Calculations on Pt2I3Br2Cl [P1] with PET-OMat-S+D3(BJ) (machine-learned potential) yield a bulk modulus of 21 GPa.

With PET-OMAD-S (machine-learned potential), we obtain for Sc2PBi [R-3m] a bulk modulus of 78 GPa.

With PBEsol, we obtain for Ag2Au6InSb [C2] a bulk modulus of 129 GPa.

Calculations on ordered MoSe1.25Te0.75 [Cm] with PET-MAD-S 1.6+D3(BJ) (machine-learned potential) yield a bulk modulus of 42 GPa.

With MACE-MPA-0 (machine-learned potential), we obtain for Pt3Pd [P63/mmc] a bulk modulus of 206 GPa.

Calculations on Ta3Fe7CoSn [R3m] with PET-OMat-S (machine-learned potential) yield a bulk modulus of 135 GPa.

Calculations on Co2PdPtNi5 [Cm] with EAM (force field) yield a bulk modulus of 187 GPa.

With SevenNet-0 (machine-learned potential), we obtain for CoRh2Se4 [Fd-3m] a bulk modulus of 85 GPa.

With PBEsol, we obtain for Zn2STe [I-42d] a bulk modulus of 63 GPa.

With MACE-MPA-0 (machine-learned potential), we obtain for Cs4RhO4 [C2/m] a bulk modulus of 18 GPa.

Calculations on Ge5Se6 [C2/m] with PET-OMat-S (machine-learned potential) yield a bulk modulus of 37 GPa.

Calculations on Nb4Ir4Ga2BiSb [I-4] with MACE-MPA-0+D3(BJ) (machine-learned potential) yield a bulk modulus of 179 GPa.

With r2SCAN, we obtain for Ni6In2Sn3Sb [Pmm2] a bulk modulus of 122 GPa.

With PET-MAD-S 1.6 (machine-learned potential), we obtain for ordered V8Al0.5In0.5 [C2/m] a bulk modulus of 147 GPa.

Calculations on Y2ScTi3Pt3 [Amm2] with SevenNet-l3i5 (machine-learned potential) yield a bulk modulus of 110 GPa.

Calculations on Pb4CdSTe4 [R-3m] with PET-OMAD-S (machine-learned potential) yield a bulk modulus of 45 GPa.

Calculations on TiNiAl2 [Cmcm] with MEAM (force field) (remark: doubtful: it relaxed to a cell whose proportions differ from the given one's by over 8%) yield a bulk modulus of 148 GPa.

Calculations on Au2Cu3In [P-62m] with PET-OMat-S (machine-learned potential) yield a bulk modulus of 122 GPa.

With PBEsol, we obtain for PdNi2Ge2Si [P4mm] a bulk modulus of 149 GPa.

With PBEsol, we obtain for Mn4AlZn3 [Im-3m] a bulk modulus of 146 GPa.

With PET-OMat-S (machine-learned potential), we obtain for NaLa2TlSe2S2 [P2/m] a bulk modulus of 36 GPa.

With MACE-MPA-0 (machine-learned potential), we obtain for La3CoGa3Ge2 [P-62m] a bulk modulus of 63 GPa.

With PET-MAD-S 1.6 (machine-learned potential), we obtain for Mg2BiN [R-3m] a bulk modulus of 67 GPa.

Calculations on Sc4InSnC2 [P-6m2] with PBEsol yield a bulk modulus of 95 GPa.

With AFQMC, we obtain for AlN [F-43m] a bulk modulus of 209 GPa. Measurements on AlN (wurtzite, P63mc) find a bulk modulus of 208 GPa (powder, high-pressure XRD).

Calculations on CaRuCuSi2 [I-4m2] with PBEsol yield a bulk modulus of 119 GPa.

Calculations on V6ZnHgN [I4/mmm] with SevenNet-0 (machine-learned potential) yield a bulk modulus of 165 GPa.

Calculations on YSc5Rh3Pd3 [Imm2] with PET-MAD-S 1.6 (machine-learned potential) yield a bulk modulus of 115 GPa.

Calculations on Ru2NiCu5 [P3m1] with PET-OMat-S (machine-learned potential) yield a bulk modulus of 175 GPa.

With PET-MAD-S 1.6 (machine-learned potential), we obtain for YIr2P2 [P4/nmm] a bulk modulus of 176 GPa.

Calculations on BaCo2B2 [I4/mmm] with MACE-MPA-0 (machine-learned potential) yield a bulk modulus of 77 GPa.

Calculations on Pu4O4ICl3 [I4mm] with SevenNet-0 (machine-learned potential) yield a bulk modulus of 28 GPa.